DFT results

Calculations on the thulium iridium platinum boride Tm2Ir3PtB4 (space group C2) with PBE yield a volume of 14.6 Å³ per atom. With r2SCAN, we obtain for Ta3Cr3BeP2 (space group P-62m) a volume of 12.9 Å³ per atom. Calculations on Mn6As2Se3 (space group R3m) with r2SCAN+rVV10 yield a volume of 19.0 Å³ per atom. With PBE, we obtain for ZrNiB2 (space group Pnma) a volume of 10.5 Å³ per atom. With r2SCAN+rVV10, we obtain for LiIrSe2 (space group P-3m1) a volume of 17.8 Å³ per atom. With PBE, we obtain for the tantalum osmium boride Ta5OsB4 (space group P4/m) a volume of 12.3 Å³ per atom. With r2SCAN+rVV10, we obtain for the thallium palladium bromide TlPdBr3 (space group R-3c) a volume of 27.1 Å³ per atom. With r2SCAN+U, we obtain for spinel MgMn2O4 (space group I4_1/amd) a volume of 10.9 Å³ per atom. As measured, it has a volume of 10.88 Å³/atom (diffraction).